Simulation summary

Q: What does LDA give for SrVI4 [P2/m, No. 10]?
A: The net magnetic moment μ is 0.5 μB/atom.

Task: estimate the LDA result for NbMnGa [P6_3/mmc, No. 194].
Answer: net magnetic moment μ 0.6 μB/atom

Task: estimate the LDA result for Mn2CoGe [P4/mmm] (+3% biaxial strain in the (001) plane).
Answer: net magnetic moment μ 1.5 μB/atom
Measurements on unstrained Mn2CoGe (F-43m) find a saturation moment per atom of 0.7475 μB (polycrystal, 5 K, SQUID).

Task: estimate the r²SCAN result for Mn2NiZnC [P4/mmm, No. 123] (parallel (FM) spin order).
Answer: net magnetic moment μ 1.3 μB/atom